Computed values

With PBEsol, we obtain for Ba2Ca2HgO8Zn3 (P4/mmm) (+0.8% uniaxial strain along [100]) a density of states N(E) averaged over approximately EF ± 0.4 eV of 0.132 states/eV per atom, an elastic strain energy of 0.237 meV/atom and a σ (uniaxial, tension positive) of 0.746 GPa. With PBE, we obtain for AlC3Nb4 MAX phase (+3.6% shear strain between [1-100] and [11-20]) a density of states N(E) averaged over approximately EF ± 0.4 eV of 0.297 states/eV per atom, an elastic strain energy of 8.070 meV/atom and a tangential stress of 5.364 GPa. With PBEsol, we obtain for Ba2O9Pb3Sr (Cmmm) (remark: doubtful) a density of states N(E) averaged over approximately EF ± 0.4 eV of 0.100 states/eV per atom. With PBE, we obtain for CoHf3NiSi3 (Amm2) (+1.6% biaxial strain in the (001) plane, other dimensions held) a density of states N(E) averaged over approximately EF ± 0.4 eV of 0.636 states/eV per atom, an elastic strain energy of 9.128 meV/atom and an avg. in-plane stress (+ = tension) of 5.786 GPa. Calculations on spinel CoNi2S4 (+1.2% biaxial strain in the (001) plane) with PBE yield a density of states N(E) averaged over approximately EF ± 0.4 eV of 0.530 states/eV per atom. Experiment gives CGaMn3 (Pm-3m) an ordered moment of 1.8 μB (for Mn, in the antiferromagnetic state, by neutron diffraction). Calculations on antiperovskite CGaMn3 (Pm-3m) (spins alternating (111) planes) with PBEsol yield a density of states N(E) averaged over approximately EF ± 0.4 eV of 0.861 states/eV per atom, a largest on-site spin moment of 1.511 Bohr magnetons and an E − EFM (FM-initialized reference) of 13.02 meV per Mn atom. With SCAN, we obtain for B2Ga4N3P3 (P3m1) (on the lattice of Al4B2N3P3) a density of states N(E) averaged over approximately EF ± 0.4 eV of 0.144 states/eV per atom. With PBE, we obtain for zircon-type cerium orthovanadate (+1.6% biaxial strain in the (100) plane) (remark: doubtful) a density of states N(E) averaged over approximately EF ± 0.4 eV of 0.765 states/eV per atom and a spin polarization near the Fermi level of 86.64 %. With r2SCAN, we obtain for Ga2NAs (Cm) (+1% biaxial strain in the (001) plane, other dimensions held) a density of states N(E) averaged over approximately EF ± 0.4 eV of 0.054 states/eV per atom, an elastic strain energy of 2.437 meV/atom and an avg. in-plane stress (+ = tension) of 2.371 GPa. With r2SCAN+SOC, we obtain for Hf2N7Ru5 (C2/m) a density of states N(E) averaged over approximately EF ± 0.4 eV of 0.398 states/eV per atom. With LDA, we obtain for Mn2GaAl (Pmmm) (spins alternating (010) planes) a density of states N(E) averaged over approximately EF ± 0.4 eV of 0.600 states/eV per atom and a largest on-site spin moment of 2.807 Bohr magnetons. Calculations on C3Si2Ta (P3m1) (+1% biaxial strain in the (11-20) plane) with PBE yield a density of states N(E) averaged over approximately EF ± 0.4 eV of 0.291 states/eV per atom, an elastic strain energy of 3.332 meV/atom and an avg. in-plane stress (+ = tension) of 4.524 GPa.